First-principles data

LaB6 in Pm-3m was studied in r2SCAN, where its electron-phonon coupling constant λ equals 0.224 and its electrons' mean free path at 300 K equals 23.95 nm. Measurements on LaB6 (Pm-3m) find an electron–phonon coupling constant of 0.33 (by McMillan's formula, from superconducting transition temperature). cubic K3Bi in Fm-3m (at 1 GPa) was studied in PBEsol (remark: without LO-TO splitting), where its highest zone-center phonon equals 120 cm-1. rock-salt CaS in Fm-3m was studied in PBEsol, where its lattice constant a equals 5.639 Å, its density equals 2.673 g/cm³, its mean distance to the nearest neighbour equals 2.819 Å and its mean distance from Ca to its 6 nearest neighbours equals 2.819 Å. As measured, it has a = 5.689 Å (powder, X-ray diffraction) and a density of 2.58 g/cm³ (oldhamite, specific gravity). Within r2SCAN, C2HfVW in R3m is found to have a resistivity times mean free path, ρλ (in the basal plane) of 15.78 10⁻¹⁶ Ω m², a resistivity times mean free path, ρλ (along c) of 15.67 10⁻¹⁶ Ω m², a Poisson's ratio (Hill average) of 0.240, a longitudinal speed of sound in a polycrystal of 6.169 km/s, a transverse speed of sound in a polycrystal of 3.606 km/s and an elastic Debye temperature of 519.8 K. Within PBE+SOC, fcc elemental silver (remark: doubtful) is found to have a density of states within about 0.2 eV of the Fermi level of 0.275 states/eV per atom. zincblende GeSi (-2.4% biaxial strain parallel to (001)) was studied in PET-OMat-S (machine-learned potential) (remark: without LO-TO splitting), where its highest zone-center phonon equals 413 cm-1. When Si0.5Ge0.5 (diamond-type random alloy, Fd-3m) is measured, the highest zone-centre phonon is 490 cm⁻¹ (film, 300 K, Raman scattering). Within LDA, CNNaO in R3m is found to have a theoretical band gap of 4.2 eV. MoP3TaW in P3m1 was studied in PET-OMat-S (machine-learned potential), where its lowest optical phonon at the zone centre (negative if imaginary) equals 120.4 cm⁻¹. rock-salt PbSe in Fm-3m (+3.6% uniaxial strain along [001]) was studied in PBE, where its electron effective mass equals 0.13 m_e. When unstrained PbSe (Fm-3m) is measured, the electron mass is 0.3 m_e (average weighted mass). Within PW91, TaV in Pm-3m is found to have a density of states within about 0.2 eV of the Fermi level of 1.773 states/eV per atom, a mean Fermi velocity of 4.122 10⁵ m/s, a Drude plasma energy (mean over directions) of 8.076 eV and a resistivity times mean free path, ρλ (mean over directions) of 3.901 10⁻¹⁶ Ω m². B2 AuZn in Pm-3m (at 10 GPa) was studied in CHGNet 0.3.0 (machine-learned potential), where its volume equals 15 Å³/atom. In the lab, AuZn (Pm-3m) at ambient pressure shows a volume of 15.58 Å³/atom (diffraction). Al2CoRu in P4/mmm ((1,1) superlattice) was studied in r2SCAN, where its resistivity at 300 K equals 7 μΩ cm. rocksalt silicon carbide was studied in PBE, where its formation energy equals 0.5 eV/atom. Experimentally, SiC (phase not stated) has a formation enthalpy of -65.3 kJ/mol (298 K). Within r2SCAN, Ti4V2CN in P-3m1 is found to have a formation energy of -0.7 eV/atom. Within EAM (force field), AlMo3 in Pm-3m (remark: without LO-TO splitting) is found to have a highest zone-center phonon of 240 cm-1. Within MACE-MPA-0 (machine-learned potential), NiCu2Al in F-43m (remark: without LO-TO splitting) is found to have a highest zone-center phonon of 292 cm-1. Within PBEsol, calcium cyanamide in R-3m (+1.5% biaxial strain parallel to (0001)) is found to have a volume of 15 Å³/atom. Experimentally, unstrained CaCN2 (R-3m) has a volume of 14.54 Å³/atom (diffraction). B2SiTa in R-3m (same cell size and shape as TaSiC2) was studied in r2SCAN, where its resistivity times mean free path, ρλ (in the basal plane) equals 5.976 10⁻¹⁶ Ω m² and its resistivity times mean free path, ρλ (along c) equals 6.451 10⁻¹⁶ Ω m². B2 RuTi in Pm-3m was studied in PBE, where its density of states within about 0.4 eV of the Fermi level equals 0.301 states/eV per atom. Within PET-MAD-S 1.6 (machine-learned potential), tin(II) sulfide in P42/mmc is found to have a volume of 26 Å³/atom. As measured, SnS (Pnma) has a volume of 24.19 Å³/atom (diffraction). Within MACE-MPA-0 (machine-learned potential), Al2GaN4Sc in P-42m (+3.6% biaxial strain in (001), no Poisson relaxation) is found to have an energy relative to the unstrained cell of 34.03 meV/atom and a mean in-plane stress, positive in tension of 11.79 GPa. Within SevenNet-l3i5 (machine-learned potential), HfN4TiZr2 in I-4m2 is found to have a bulk modulus of 259 GPa. ruthenium(IV) oxide in P42/mnm (+3% biaxial strain parallel to (001)) was studied in GFN1-xTB (tight binding), where its volume equals 11 Å³/atom. Measurements on unstrained RuO2 (P42/mnm) find a volume of 10.46 Å³/atom (diffraction). Ca2PI in R-3m was studied in PBEsol, where its volume equals 29 Å³/atom. Experiment gives it a volume of 29.75 Å³/atom (diffraction). ClNi in Fm-3m was studied in SevenNet-0 (machine-learned potential), where its formation energy equals 0.0 eV/atom. Within PBEsol, C4Nb2TaV in I-4m2 is found to have a volume of 11 Å³/atom. Within PBEsol, HgNa2O2 in I4/mmm (-1.5% biaxial strain parallel to (001)) (remark: doubtful) is found to have a hole mass (harmonic mean over directions) of 2.558 m_e. rutile GeO2 in P42/mnm (-3.6% biaxial strain in the (001) plane) was studied in CHGNet 0.3.0 (machine-learned potential), where its energy relative to the unstrained cell equals 25.75 meV/atom and its mean in-plane stress, positive in tension equals -11.61 GPa. zinc-blende CdTe in F-43m (+1.6% uniaxial strain along [110]) was studied in r2SCAN+D3(BJ), where its volume equals 35 Å³/atom. When unstrained CdTe (F-43m) is measured, the volume is 34.01 Å³/atom (diffraction). GeSi3 in P3m1 (uniaxially strained by -1.5% along [0001], zero transverse strain) was studied in GW (G0W0@PBE), where its theoretical band gap equals 0.8 eV. Al2PSb in P-4m2 (+2% [100] uniaxial strain) was studied in PBEsol0, where its theoretical band gap equals 1.8 eV. Al3PAsSb in Imm2 was studied in PET-OMAD-S (machine-learned potential) (remark: without LO-TO splitting), where its highest zone-center phonon equals 397 cm-1.